DFT (PBE) gives the Pt_Cu defect in tetragonal TiCuAl4 in I-4m2, tetragonal (sublattice concentration 1/4) an electronic DOS in a window of about ±0.4 eV centered on the Fermi energy of 0.427 states/eV per atom.

DFT (PBE) predicts that the Hg_In defect (next to 3 As and 1 P) in rhombohedral In2Ga2PAs3 in R3m, rhombohedral (sublattice concentration 1/8) (remark: doubtful: the moment doesn't fit the electron count, so bands are partly filled on this k-mesh) has a total spin moment per cell of 0.630 μ_B and a maximum local spin moment of 0.072 μ_B.

DFT (PBEsol) gives the B2 CoFe (110) surface in Pm-3m, cubic (t_film = 7.9 Å) a WF of 5.00 eV.

DFT (PBE) predicts that trigonal InGaPSb in P3m1, trigonal has an average volume per atom of 28.6 Å³/atom.

DFT (PBE) gives orthorhombic MgSiN2 in Pna21 (remark: doubtful: it includes the strain energy of another functional's geometry) a ΔHf of -1.12 eV atom⁻¹.

SevenNet-l3i5 (machine-learned potential) predicts that orthorhombic HfTi3S8 in Cmmm, orthorhombic has a highest Gamma-point phonon wavenumber of the calculated cell of 396.8 cm^-1.

DFT (PBEsol) gives the B_Ge defect (site 2 of 2) in rhombohedral MgZnGe2O6 in R3, rhombohedral (sublattice concentration 1/8) an a of 4.941 Å, a c of 13.93 Å, an average of the 6 shortest interatomic distances from the doping site of 2.135 Å and a volume change per atom of -0.756 %.

DFT (PBEsol) predicts that a neutral Ag vacancy in Cs2RbAgF6 in Fm-3m (40-atom cell) (remark: doubtful: the average over energy may be far from the value at the Fermi level itself, and can even change the other way) has an electronic DOS in a window of about ±0.4 eV centered on the Fermi energy of 0.652 states/eV per atom.

DFT (LDA) predicts that rhombohedral ScAlN2 in R-3m, rhombohedral has a calculated direct gap Eg,dir of 2.461 eV.

revTPSS gives the (100) surface of FeTeS in Pmn21 (7.2 Å film) (remark: doubtful) a valence band maximum below the vacuum level of 4.78 eV.

DFT (PBE) gives hexagonal Hg in P6/mmm, hexagonal an average volume per atom of 30.2 Å³/atom. In experiments on Hg (P21/c), the volume is 45.13 Å³/atom (diffraction).

PET-MAD-S 1.6 (machine-learned potential) predicts that orthorhombic HfTaSi in Pnma, orthorhombic (remark: without LO-TO splitting) has an ω_max(Γ) of 386 cm^-1.

DFT (PBE) gives the (111) surface of RuAg2 in Fm-3m (10.8 Å film) an average nearest-neighbor distance of 2.669 Å, a film thickness t from the outermost nuclear positions of 8.617 Å and a min. internuclear distance of 2.637 Å.

DFT (r2SCAN) predicts that the trigonal B3N2P (11-20) surface in P3m1, trigonal (t_film = 8.3 Å) has a valence band maximum below the vacuum level of 4.68 eV.

DFT (PBE) predicts that triclinic Cu2InAlO4 in P-1, triclinic has a calculated maximum gap around the Fermi energy of 0.823 eV and a calculated energy gap between occupied and unoccupied states of 0.823 eV.

DFT (PBEsol) gives the (110) facet of TiO2(B) (t_film = 7.1 Å) an electron affinity (EA) of 4.54 eV. In the lab, TiO2 (phase not stated) shows an electron affinity of 4.8 eV (single crystal, (110) face, derived from measured work function minus bulk Fermi level depth, UPS and conductivity).